Calculated properties

1. Fe6 Ge1 Pt1 in P4/mmm, -1.6% axial strain in the [001] direction: WC D(E) averaged from about 0.2 eV below to about 0.2 eV above E_F 0.778 states/eV per atom, spin polarisation near the Fermi level -22.24 %, maximum site-projected spin moment 2.589 Bohr magnetons
2. Ni1 Pd1 Si2 in Pm: MACE-MPA-0 (machine-learned potential) G_VRH 65.03 GPa, Young's modulus (Voigt–Reuss–Hill average) 170.8 GPa, Poisson's ratio (Voigt–Reuss–Hill average) 0.314, longitudinal sound velocity v_l (polycrystalline) 5.916 km s⁻¹, shear sound speed (polycrystalline) 3.083 km s⁻¹, Debye characteristic temperature from elastic data 432.1 K
3. Hg1 S1 Se1 Zn1 in P3m1: PBE+D3(BJ) (remark: without LO-TO splitting) ω_max(Γ) 298 1/cm
4. Cd1 Mg5 Te6 in C2, ε = +2% along [010], all other strain components zero: DFT-r2SCAN electron band mass 0.36 m_e
5. corundum-type gallium oxide, ε_biax = -1.2% in the (0001) plane: HSE06@PBE calculated band gap 4.70 eV; vs measured: unstrained Ga2O3 (α, corundum, R-3c): band gap 5.1 eV
6. Hf1 Nb1 O6 Sr2 in P4/mmm: DFT-PBE D(E) averaged from about 0.2 eV below to about 0.2 eV above E_F 0.279 states/eV per atom
7. Hf1 N3 Nb1 Ti1 in P-3m1, P-3m1-ordered, unlike-pair fraction 0%: DFT-PBEsol volume per atom 10.4 A^3/atom
8. Br2Cl3F3 in Cm, -3.6% uniaxial strain along [010]: PBE0 calculated minimum direct band gap 3.721 eV
9. L11 NiCu in R-3m: DFT (LDA) (remark: doubtful) D(E) averaged from about 0.2 eV below to about 0.2 eV above E_F 0.789 states/eV per atom
10. Co1 Nd2 O4 in I4/mmm: DFT-PBE magnetization M 1.13 Bohr magnetons per atom
11. yttrium tantalate in I-4m2: DFT-PBEsol volume per atom 14.6 A^3/atom; vs measured: YTaO4 (P2/c): volume 12.21 Å³/atom (diffraction)
12. Cu1 Ru1 in Pm-3m, keeping the RuAl lattice: DFT (LDA) D(E) averaged from about 0.2 eV below to about 0.2 eV above E_F 1.285 states/eV per atom, mean Fermi speed 3.714 10⁵ m/s, G_VRH 59.33 GPa, Young's modulus (Voigt–Reuss–Hill average) 161.3 GPa, elastic constant C11 202.9 GPa, elastic constant C44 158.4 GPa
13. Hf1 S1 Se1 in P-3m1, ε_biax = -1.5% in the (0001) plane: PBE+D3(BJ) strain energy E_s 4.753 meV/atom, avg. in-plane stress (+ = tension) -2.160 GPa
14. HgS in P63mc: DFT-PBEsol cell length a 4.164 Å, lattice parameter c 20.39 Å, density 7.569 g/cm^3, average nearest-neighbor distance ⟨d_NN⟩ 2.549 Å; vs measured: HgS (phase not stated): density 7.73 g/cm³
15. Ge3 O8 Zr1 in C222: DFT-PBE electron band mass 0.36 m_e
16. Ge1 O8 Si2 Sn1 in P3, under biaxial strain of +2.4% in the (0001) plane, other dimensions fixed: HSE06@PBE calculated minimum direct band gap 5.345 eV
17. Ba1 Hf2 O6 Sr1 in Fm-3m: MACE-MPA-0 (machine-learned potential) bulk modulus B_0 162 GPa
18. TaNb3As2N2 in Pmm2: rSCAN D(E) averaged from about 0.2 eV below to about 0.2 eV above E_F 0.142 states/eV per atom
19. CdZnSe2 in R3m: MACE-MPA-0 (machine-learned potential) volume per atom 26.8 A^3/atom
20. Ge3 Se3 Sn2 Te2 in R3m: DFT-PBE m_h* (harmonic average over directions) 0.159 m_e, G_VRH 14.91 GPa, Young's modulus (Voigt–Reuss–Hill average) 38.79 GPa, Poisson's ratio (Voigt–Reuss–Hill average) 0.301, longitudinal sound velocity v_l (polycrystalline) 3.037 km s⁻¹
21. SbGaAs2 in R3m: SevenNet-0+D3(BJ) (machine-learned potential) (remark: doubtful: the cell is unstable against strain in DFT) G_VRH 6.85 GPa, Young's modulus (Voigt–Reuss–Hill average) 19.63 GPa, elastic constant C11 67.53 GPa, elastic constant C12 39.69 GPa, elastic constant C13 38.88 GPa, elastic constant C33 67.90 GPa
22. Al1 As2 Ga2 P1 in I-4m2: DFT-PBE shear sound speed (polycrystalline) 3.202 km s⁻¹, Debye characteristic temperature from elastic data 373.2 K
23. In3AlGaN2P3 in Cm: DFT-PBE volume per atom 19.4 A^3/atom
24. Ge3 Si2 Sn1 in Cm, Cm site ordering: DFT-PBEsol ω_max(Γ) of the simulation cell 394.2 1/cm, energy relative to the Cc ordering 18.47 meV/atom